| formula | symmetry | system | expt. | method | remark | result |
|---|---|---|---|---|---|---|
| ZrMoSb4 | Cm | - | - | r²SCAN | - | mass density 7.97 g/cm^3; ΔE vs. competing phases 18 meV atom⁻¹; cohesion energy 3.88 eV per atom; Fermi-level density of states 0.07 per eV per atom |
| Bi3O4Cl | P4/mmm, No. 123 | - | - | r²SCAN | - | mass density 8.61 g/cm^3; ΔE vs. competing phases -1 meV atom⁻¹; cohesion energy 3.79 eV per atom |
| Mn4TiS8 | C2/m, No. 12 | - | - | GGA-PBEsol | - | mass density 4.36 g/cm^3; Fermi-level density of states 0.40 per eV per atom |
| rhombohedral Cr2S3 | - | - | density 3.77 g/cm³ (rhombohedral); Cr2S3 (phase not stated): cohesive energy 4.05 eV per atom (heats of formation) | r²SCAN | - | mass density 3.86 g/cm^3; ΔE vs. competing phases -52 meV atom⁻¹; cohesion energy 4.21 eV per atom |
| Na2ZnSn2S6 | C2, No. 5 | - | - | r2SCAN+rVV10 | - | net magnetic moment μ 0.00 μB per atom |
| Li2MnN2H2 | Ibam, No. 72 | - | - | r2SCAN+rVV10 | - | cell volume per atom 8.5 Å³ per atom |
| TiH2(BH4) | Pban | - | - | r2SCAN+D4 | the magnetic order is undecided | largest local moment 0.62 Bohr magnetons; saturation magnetization 0.24 T; magnitude of the spin polarization at the Fermi level 88 %; ferromagnetic stabilization energy relative to the lowest competing magnetic order 1 meV per magnetic atom |
| LiAc2TaO6 | P21/m, No. 11 | - | - | r²SCAN | - | mass density 8.70 g/cm^3; ΔE vs. competing phases 75 meV atom⁻¹; cohesion energy 6.68 eV per atom |
| NaBaTiNbO6 | R3m | - | - | r²SCAN | - | mass density 5.19 g/cm^3; ΔE vs. competing phases 22 meV atom⁻¹; cohesion energy 6.18 eV per atom |
| Cs2CrSnCl6 | Fm-3m | - | - | GGA-PBE | - | cell volume per atom 30.4 Å³ per atom |
| KMo2O6 | P4/m, No. 83 | - | - | r2SCAN+U | - | cell volume per atom 12.9 Å³ per atom |
| NaMnRuBr6 | P312, No. 149 | double counting: following, kelvin: 600 | - | PBEsol+DMFT at 600 K, paramagnetic | - | DMFT band gap in the paramagnetic phase 0.4 eV; largest long-lived local moment along one axis in paramagnetic DMFT 4.8 Bohr magnetons; maximum instantaneous local moment along a single axis (DMFT) 4.84 Bohr magnetons |
| K3Cu3P2 | R-3m, No. 166 | - | volume 23.53 Å³/atom (diffraction) | HSEsol | - | cell volume per atom 22.9 Å³ per atom |
| UO2 | Fm-3m, No. 225 | - | density 10.9 g/cm³ (288 to 298 K), cohesive energy 7.1657 eV per atom (0 K) | r²SCAN | - | mass density 10.96 g/cm^3; cohesion energy 7.39 eV per atom |
| HfNi2ZnAl4 | I4/mmm, No. 139 | - | - | r²SCAN | - | mass density 6.86 g/cm^3; ΔE vs. competing phases 36 meV atom⁻¹; cohesion energy 4.47 eV per atom; Fermi-level density of states 0.38 per eV per atom |
| Mg2ZnN2 | Cc, No. 9 | - | - | HSE | - | computed band gap 1.97 eV |
| YB6 | Pm-3m | - | - | GGA-PBE | - | cell volume per atom 9.8 Å³ per atom |
| double perovskite Ba2CaIrO6 | - | - | - | r²SCAN | - | E_form -2.39 eV per atom |
| GaNbO4 | P-421m | - | - | r²SCAN | - | r2SCAN-calculated ε_inf 5.24 |
| P | Pm-3m, No. 221 | - | - | optB86b-vdW | - | net magnetic moment μ 0.00 μB per atom |
| KYMn2O6 | Cmmm, No. 65 | - | - | r²SCAN | - | mass density 5.26 g/cm^3; ΔE vs. competing phases 62 meV atom⁻¹; cohesion energy 5.31 eV per atom |
| LuNi3B2 | P6/mmm, No. 191 | - | - | r²SCAN | - | net magnetic moment μ 0.00 μB per atom |
| CsFe4As4 | Cmmm, No. 65 | - | - | r²SCAN | - | mass density 4.60 g/cm^3; ΔE vs. competing phases 34 meV atom⁻¹; cohesion energy 3.65 eV per atom; Fermi-level density of states 0.22 per eV per atom |
| SrMn4Bi3Te2 | P-6m2, No. 187 | - | - | r²SCAN | - | E_form -0.46 eV per atom |